Computed values

HfGe2Si3N8 in C2/m, Ga substituting for Si (6-fold site), 1 in 6
functional: r2SCANh
remark: doubtful: the moment doesn't fit the electron count, so bands are partly filled on this k-mesh
calculated widest gap near the Fermi level: 2.021 eV
calculated gap between filled and empty levels: 0.000 eV
net spin moment of the cell: 0.750 μB
largest spin moment on one atom: 0.100 μB

tetragonal BiOS in I4/mmm
functional: PBEsol
remark: doubtful: the gap is so narrow that the bands may be inverted
hole mass (harmonic mean over directions): 0.256 m_e

monoclinic ordered BaGaAlSe3.5S0.5 in Cm
functional: PET-OMAD-S+D3(BJ) (machine-learned potential)
volume: 26.2 Å³/atom

hexagonal BaMg3 in P6_3/mmc
functional: r2SCAN
lattice constant a: 7.737 Å
lattice constant c: 5.307 Å
density: 2.538 g/cm³
mean distance to the nearest neighbour: 3.308 Å
shortest distance between two atoms: 3.163 Å

orthorhombic ordered Mg0.2Zn0.8Se0.8Te0.2(010) slab in Imm2, 4.1-Å-thick slab
functional: r2SCAN+D3(BJ)-ATM
ionization energy: 5.72 eV

cubic AuInScZn(110) slab in F-43m, 7.0-Å-thick slab
functional: r2SCAN+SOC
remark: doubtful
density of states within about 0.2 eV of the Fermi level: 0.576 states/eV per atom

famatinite-type Cu3SbSe4, indium at the antimony position, sublattice concentration 1/4
functional: AM05
remark: doubtful: it includes the strain energy of another functional's geometry
substitution energy: -1.01 eV

monoclinic CLaO(010) slab in C2/m, 4.0-Å-thick slab
functional: HSE06+D3(BJ)
calculated smallest direct gap: 4.956 eV

Sc5NiAg4 in P4/mmm, (110) surface, 6.9 Å film
functional: r2SCAN
mean distance to the nearest neighbour: 2.789 Å
distance between the film's outermost nuclei: 4.863 Å
shortest distance between two atoms: 2.498 Å

tetragonal BaSe4TiZn(100) slab in P4/nbm, 4.1-Å-thick slab
functional: PBEsol
surface energy: 0.25 J/m2

tetragonal CoIn5Yb in P4/mmm
functional: r2SCAN
lattice constant a: 4.537 Å
lattice constant c: 7.449 Å
experiment: a = 4.559, c = 7.433 Å (diffraction)

Pb6Se5Te in P-3m1, (10-10) surface, 3.8 Å film
functional: PBEsol
electron affinity: 3.84 eV